Crystal & Symmetry & System & Functional & Remark & Result & experiment \\
\hline
cubic BaFeO$_{3}$ & Pm-3m, no. 221 & AFM, alternating (110) planes & DFT-PBEsol & - & volumetric mass density 6.669 g/cc; mean distance to the closest neighbouring atom 2.119 Å & BaFeO3 (perovskite type): density = 6.303 g/cm³ (X-ray cell volume) \\
MgCdSn2P4 & I-4 & +2% biaxial strain in the (001) plane & PET-OMat-S (machine-learned potential) & - & E(ε) − E(0) 4.582 meV/atom; mean in-plane normal stress in the tension-positive convention 1.383 GPa & - \\
Sn2S3Se & - & sheet & HSE06@PBE & - & computed E$_{gap}$ 1.87 eV & - \\
orthorhombic SrSnO$_{3}$ & Imma, no. 74 & - & DFT-PBEsol & - & mean atomic volume 13.3 Å³ per atom & SrSnO3 (Pnma): volume = 13.07 Å³/atom (diffraction) \\
monoclinic Ru$_{2}$Co$_{2}$CuAl$_{3}$ & P2/m, no. 10 & - & DFT (r2SCAN) & - & electronic density of states near the Fermi level (within about 0.2 eV) 0.820 states/eV per atom & - \\
orthorhombic Mn$_{3}$Co$_{3}$Ge$_{2}$ & Amm2, no. 38 & - & DFT-PBE & doubtful & net magnetic moment μ 1.05 μ_B/atom & - \\
zinc-blende AlSb & - & - & MACE-MPA-0+D3(BJ) (machine-learned potential) & - & empirical-model Hv 3.841 GPa; isotropic aggregate V$_{P}$ 4.734 km s⁻¹; v$_{t}$ (polycrystal) 2.441 km s⁻¹; Debye temperature from elastic constants 265.1 K & Knoop hardness = 400 kgf/mm², longitudinal speed of sound = 4.85 km/s (298 K), transverse speed of sound = 2.84 km/s, Debye temperature = 292 K (zincblende, 300 K) \\
WMoP2Cl2 & P-6m2 & - & r2SCAN+rVV10 & - & computed E$_{gap}$ 0.00 eV & - \\
Sn$_{2}$CO$_{2}$ & - & isolated sheet, in-plane ε$_{xx}$ = ε$_{yy}$ = +6% & DFT (r2SCAN) & - & VBM depth below vacuum 7.01 eV & - \\
HfIn3N4 & Pm-3m & - & DFT-PBE & doubtful: it includes the strain energy of another functional's geometry & heat of formation -0.03 eV atom⁻¹ & - \\
NbReGe2Si2 & Cm & +0.5% biaxial strain in the (001) plane & DFT-PBEsol & - & longest Ge–neighbour distance in the first coordination sphere 2.716 Å; lattice strain perpendicular to the (001) planes -0.295 % & - \\
rhombohedral Pd$_{3}$Ag$_{3}$Sn$_{2}$ & R-3m, no. 166 & - & DFT-PBEsol & doubtful: it includes the strain energy of another functional's geometry & heat of formation -0.25 eV atom⁻¹ & - \\
BaMgTi2O6 & Pmm2 & - & DFT-PBE & - & shear modulus (VRH average) 31.95 GPa; Young's modulus E in the Hill approximation 69.59 GPa; ν$_{H}$ 0.089; isotropic aggregate V$_{P}$ 4.131 km s⁻¹; v$_{t}$ (polycrystal) 2.775 km s⁻¹ & - \\
cubic ordered Ge$_{0.5}$Si$_{0.5}$O$_{2}$ & F-43m, no. 216 & - & DFT (r2SCAN) & doubtful & directionally averaged hole effective mass (harmonic mean) 1.742 m0 & - \\
SbNbO4 & Cmmm & - & DFT-PBEsol & - & average electron effective mass 0.23 m0 & - \\
CsCl-type CuZr & - & +1.5% isotropic strain within the (111) plane & EAM (force field) & - & mean atomic volume 17.1 Å³ per atom & - \\
monoclinic CoNi$_{3}$SiGe$_{3}$ & Pm, no. 6 & - & revTPSS & - & electronic density of states near the Fermi level (within about 0.2 eV) 0.289 states/eV per atom & - \\
Bi2S3 & - & sheet & HSE06@PBE & - & computed smallest valence-to-conduction band gap at the same k-point 2.037 eV & - \\
orthorhombic PbHfO$_{3}$ & Pbam, no. 55 & ε_[010] = +1%, uniaxial & HSE06@PBE & - & computed smallest valence-to-conduction band gap at the same k-point 3.706 eV & unstrained PbHfO3 (perovskite, Pbam): band gap = 3.4 eV (optical measurement) \\
orthorhombic MgScGaO$_{4}$ & Imma, no. 74 & - & DFT-PBEsol & - & computed E$_{gap}$ 3.34 eV & - \\
MnCr2S4 & C2/m & +1.2% uniaxial strain along [010] & revTPSS & - & maximum local spin moment 3.874 Bohr magnetons & unstrained MnCr2S4 (Fd-3m): ordered moment = 4.7 μB (powder, for Mn, 4.2 K, neutron diffraction) \\
cubic YZrFe$_{4}$ & F-43m, no. 216 & - & DFT-PBEsol & - & volumetric mass density 7.674 g/cc; mean distance to the closest neighbouring atom 2.628 Å; lattice constant a 7.042 Å; average Zr-site bond length (16 nearest neighbors) 2.951 Å & - \\
orthorhombic ordered Sc$_{0.5}$Al$_{0.5}$N & Pmmn, no. 59 & - & MS2 & - & heat of formation -1.63 eV atom⁻¹ & - \\
VTaSe4 & P-6m2 & +1.6% biaxial strain in the (0001) plane & LDA (VWN) & - & electronic density of states near the Fermi level (within about 0.2 eV) 0.760 states/eV per atom; spin polarization near the Fermi level -23.52 %; maximum local spin moment 0.704 Bohr magnetons & - \\
In4TeSe2S & P3m1 & - & r2SCAN+D3(BJ) & - & computed smallest valence-to-conduction band gap at the same k-point 0.616 eV & - \\
rhombohedral AlSn & R-3m, no. 166 & - & SevenNet-0 (machine-learned potential) & - & heat of formation 0.14 eV atom⁻¹ & - \\
orthorhombic B$_{3}$PAs$_{2}$ & Imm2, no. 44 & +1.6% isotropic strain within the (100) plane & DFT-PBEsol & - & E(ε) − E(0) 7.631 meV/atom; mean in-plane normal stress in the tension-positive convention 5.835 GPa & - \\
monoclinic Hf$_{4}$PtZn & C2/m, no. 12 & - & TPSS & - & computed E$_{gap}$ 0.00 eV & - \\
rock-salt CsCl & Fm-3m & - & DFT-PBEsol & - & average electron effective mass 0.40 m0 & - \\
rhombohedral GaAlPSb & R3m, no. 160 & +1.5% isotropic strain within the (10-10) plane & DFT-PBE & - & mean atomic volume 26.1 Å³ per atom & - \\
orthorhombic PdNiGe$_{2}$ & Pmn2$_{1}$, no. 31 & - & DFT-PBE & - & mean atomic volume 15.2 Å³ per atom & - \\
Al3PAs2 & I-4m2 & - & DFT-PBEsol & - & directionally averaged hole effective mass (harmonic mean) 0.267 m0 & - \\